{"compound": "SnCoMnTi", "space_group": "F-43m", "system": "(001) plane strained biaxially by +3%", "method": "HISS", "lowest ω_opt(Γ) (< 0 if imaginary) [1/cm]": 211.8}
{"compound": "MgCa₄Sr", "space_group": "P4/mmm", "method": "r2SCAN meta-GGA", "bulk resistivity at room temperature [micro-ohm cm]": 15}
{"compound": "SnCu₂Cl₆", "space_group": "R-3", "method": "rVV10", "B0 [GPa]": 21}
{"compound": "CdZn4Se5", "space_group": "R3m", "system": "-2.25% biaxial strain in the (0001) plane", "method": "r²SCAN+D3(BJ)", "V/N [Å3/atom]": 23}
{"compound": "Cd₄ZnSe₅", "space_group": "R3m", "method": "LDA+U", "calculated minimum direct band gap [eV]": 0.368}
{"compound": "SiGe₃", "space_group": "R3m", "system": "ε_biax = +3% in the (0001) plane, all other strains zero", "method": "MACE-MPA-0 (machine-learned potential)", "strain-induced change in total energy [meV atom⁻¹]": 21.41, "average in-plane stress (σxx + σyy)/2 (tensile > 0) [GPa]": 4.662}
{"compound": "RbScTe2", "space_group": "P63/mmc", "method": "DFT (PBEsol)", "me* [m0]": 0.59}
{"compound": "Rb3NbSeTe3", "space_group": "R3m", "system": "-1.2% biaxial strain in the (0001) plane", "method": "DFT (PBEsol)", "remark": "doubtful", "static relative permittivity": 9}
{"compound": "RhLaGe₃", "space_group": "I4mm", "system": "in the unit cell of LaCoGe₃", "method": "HSE06 hybrid DFT", "remark": "without LO-TO splitting", "highest-frequency Γ mode without LO–TO splitting [1/cm]": 293, "observed": "unstrained RhLaGe3 (body-centred tetragonal, non-centrosymmetric, I4mm): highest zone-centre phonon 267.1 cm⁻¹ (single crystal, 10 K, Raman scattering)"}
{"compound": "Ti₂SnSe₆", "space_group": "R-3", "method": "PBEsol+DMFT", "calculated Eg [eV]": 0.0}
{"compound": "HgSnN2", "space_group": "I-42d", "system": "on the lattice of CdSnN2", "method": "DFT (PBEsol)", "calculated Eg [eV]": 0.0}
{"compound": "HgCd₃S₃Te", "space_group": "R3m", "method": "LC-ωPBE", "remark": "without LO-TO splitting", "highest-frequency Γ mode without LO–TO splitting [1/cm]": 289}
{"compound": "Al₆P₃SbAs₂", "space_group": "Cm", "method": "r2SCAN meta-GGA", "lowest ω_opt(Γ) (< 0 if imaginary) [1/cm]": 65.63}
{"compound": "VCu₂LiSe₃S", "space_group": "Cm", "method": "r2SCAN meta-GGA", "highest Γ-point phonon frequency of the simulation cell [1/cm]": 453.7, "E_mix (ref. LiCu₂VSe₄ and LiCu₂VS₄, both P-42m) [meV atom⁻¹]": -1.885}
{"compound": "Si₂STe₃", "space_group": "Cm", "method": "rVV10", "E_f [eV/atom]": -0.1}
{"compound": "Al₄In₂P₃As₃", "space_group": "P3m1", "method": "r2SCAN meta-GGA", "volumetric mass density [g cm⁻³]": 3.874, "mean nearest-neighbour (NN) spacing [Å]": 2.435, "cell length a [Å]": 4.041, "unit-cell parameter c [Å]": 19.86, "mean bond length between the As site and its 4 nearest neighbours [Å]": 2.516}
{"compound": "MgLi₂GeTe₄", "space_group": "I-4", "method": "AM05", "V/N [Å3/atom]": 31}
{"compound": "AlMnW", "space_group": "I4mm", "method": "MACE-MPA-0 (machine-learned potential)", "elastic modulus C44 [GPa]": 104.1, "Poisson's ratio (Hill)": 0.332, "polycrystalline P-wave velocity [km/s]": 5.133, "transverse wave speed cT in a polycrystalline solid [km/s]": 2.576, "Debye temperature derived from elastic moduli [K]": 360.2}
{"compound": "Al₂SrO₄", "space_group": "C2", "system": "ε_biax = +1.5% in the (010) plane, all other strains zero", "method": "DFT (PBEsol)", "lowest ω_opt(Γ) (< 0 if imaginary) [1/cm]": 61.98, "average high-frequency dielectric constant": 2.938, "isotropically averaged refractive index n(λ → ∞)": 1.714, "observed": "unstrained Al2SrO4 (P21): refractive index 1.649 (at 589 nm, least principal value)"}
{"compound": "CdB₂O₄", "space_group": "Cccm", "method": "DFT-LDA", "V/N [Å3/atom]": 9}
{"compound": "HfTiGa2Sb2", "space_group": "Imma", "method": "HSE06 hybrid DFT", "calculated Eg [eV]": 0.0}
{"compound": "Cd2PbSe2S2", "space_group": "Fmm2", "method": "DFT (PBEsol)", "remark": "doubtful: the gap is so narrow that the bands may be inverted", "orientationally averaged effective hole mass (harmonic average) [m0]": 0.093}
{"compound": "Hg₃NBr₃", "space_group": "Pm", "method": "r2SCAN meta-GGA", "V/N [Å3/atom]": 27}
{"compound": "ZnAuSrSi₂", "space_group": "I-4m2", "method": "SevenNet-l3i5 (machine-learned potential)", "V/N [Å3/atom]": 20}
{"compound": "InGa3S4Te2", "space_group": "Cm", "method": "optPBE-vdW", "V/N [Å3/atom]": 28}
{"compound": "Cu₄Ni", "space_group": "I4/m", "method": "r2SCAN meta-GGA", "V/N [Å3/atom]": 11}
{"compound": "Ca2CuO2Br", "space_group": "R-3m", "method": "DFT (PBEsol)", "calculated Eg [eV]": 2.7}
{"compound": "InAuTe₄", "space_group": "C2/m", "method": "DFT-LDA", "density of states within about 0.2 eV of the Fermi energy [states/eV per atom]": 0.529}
{"compound": "WMoGa₂O₈F₂", "space_group": "P-4m2", "system": "under uniaxial strain of -0.8% in the [100] direction", "method": "HSE06 hybrid DFT", "calculated Eg [eV]": 4.9}
{"compound": "Al₆Ti₂Y", "space_group": "P6/mmm", "method": "r²SCAN+SOC", "E_f [eV/atom]": -0.3}
{"compound": "HgZn₂BeTe₄", "space_group": "P-42m", "method": "PET-OMat-S (machine-learned potential)", "Voigt–Reuss–Hill shear modulus [GPa]": 21.43, "modulus of elasticity (Hill average) [GPa]": 55.23, "elastic modulus C11 [GPa]": 62.44, "elastic modulus C12 [GPa]": 34.38, "elastic modulus C13 [GPa]": 34.23, "elastic modulus C33 [GPa]": 61.57}
{"compound": "SnGeS₄", "space_group": "I-4", "system": "(100) plane strained biaxially by +1.5%", "method": "HSE06 hybrid DFT", "lowest ω_opt(Γ) (< 0 if imaginary) [1/cm]": 79.76}